Computed values

MACE-MPA-0 (machine-learned potential) predicts that Mo₂CoAl (#216) has an average volume per atom of 14 Å³/atom.
PET-OMAD-S (machine-learned potential) predicts that TlGaSeTe (Fmmm) (+1.6% uniaxial strain along [100]) has an average volume per atom of 28 Å³/atom.
rev-vdW-DF2 predicts that TaMo₂ReS₈ (#25) has an average volume per atom of 18 Å³/atom.
LAK gives HfTaC₂ (#123) an average volume per atom of 12 Å³/atom.
PET-MAD-S 1.6 (machine-learned potential) predicts that TaIrSi2 (Pmn21) has an average volume per atom of 14 Å³/atom.
PET-OMat-S (machine-learned potential) gives fluorite-type PtGa2 (Fm-3m) an average volume per atom of 18 Å³/atom. As measured, it has a volume of 17.21 Å³/atom (diffraction).
GFN1-xTB (tight binding) predicts that PdNi3Si4 (Pm) (remark: doubtful: it relaxed to a cell whose proportions differ from the given one's by over 8%) has an average volume per atom of 14 Å³/atom.
SevenNet-0 (machine-learned potential) gives Hf₆TaNbC₈ (#12) ((001) in-plane biaxial strain of -4.5%) an average volume per atom of 12 Å³/atom.
GGA-PBE gives InGa₂Bi₃ (#119) ((001) in-plane biaxial strain of +3%) an average volume per atom of 37 Å³/atom.
GFN1-xTB (tight binding) predicts that ordered InP₀.₅As₀.₅ (#25) ((001) in-plane biaxial strain of +4.5%) has an average volume per atom of 28 Å³/atom.
GGA-PBEsol predicts that tetragonal CsO2 (I4/mmm) (at 1.5 GPa) has an average volume per atom of 21 Å³/atom. Experiment gives CsO2 (I4/mmm) at ambient pressure a volume of 24.55 Å³/atom (diffraction).
vdW-DF2 predicts that Ga2NP (P-6m2) (remark: doubtful: it relaxed to a cell whose proportions differ from the given one's by over 8%) has an average volume per atom of 22 Å³/atom.
GGA-PBE gives ordered InP₀.₈As₀.₂ (#44) (uniaxial [010] strain of -1.5%) an average volume per atom of 27 Å³/atom.
r²SCAN predicts that Hf₆ZrN₇ (#12) has an average volume per atom of 12 Å³/atom.
EAM (force field) gives Cu₃Mg (#164) (under an applied pressure of 2 GPa) an average volume per atom of 15 Å³/atom.
GGA-PBEsol predicts that In₃Cu₅O₄ (#8) (under an applied pressure of 4.5 GPa) has an average volume per atom of 15 Å³/atom.
PET-OMAD-S (machine-learned potential) gives HfSe2 (P42/nmc) an average volume per atom of 23 Å³/atom.
GGA-PBE gives Mg₂ZnSTe₂ (#156) an average volume per atom of 29 Å³/atom.
PET-OMAD-S (machine-learned potential) predicts that ordered Sc₀.₈In₀.₂N (#166) ((0001) in-plane biaxial strain of -0.75%) has an average volume per atom of 11 Å³/atom.
PET-MAD-S 1.6 (machine-learned potential) gives barium indium oxide (Ba₂In₂O₅) (#46) (uniaxial [100] strain of -1.5%) an average volume per atom of 17 Å³/atom. Experimentally, unstrained Ba2In2O5 (Ima2) has a volume of 16.97 Å³/atom (diffraction).
MACE-MPA-0 (machine-learned potential) gives Au₂CuSn (#12) (under an applied pressure of 0.5 GPa) an average volume per atom of 18 Å³/atom.
GFN1-xTB (tight binding) predicts that Ga₄PAs₂Sb (#6) ((100) in-plane biaxial strain of -0.5%) has an average volume per atom of 25 Å³/atom.
GGA-PBEsol gives RuCo₂PdSi₈ (#47) (under an applied pressure of 12 GPa) an average volume per atom of 13 Å³/atom.
SevenNet-0 (machine-learned potential) gives ZrSi2O6 (C222) an average volume per atom of 18 Å³/atom.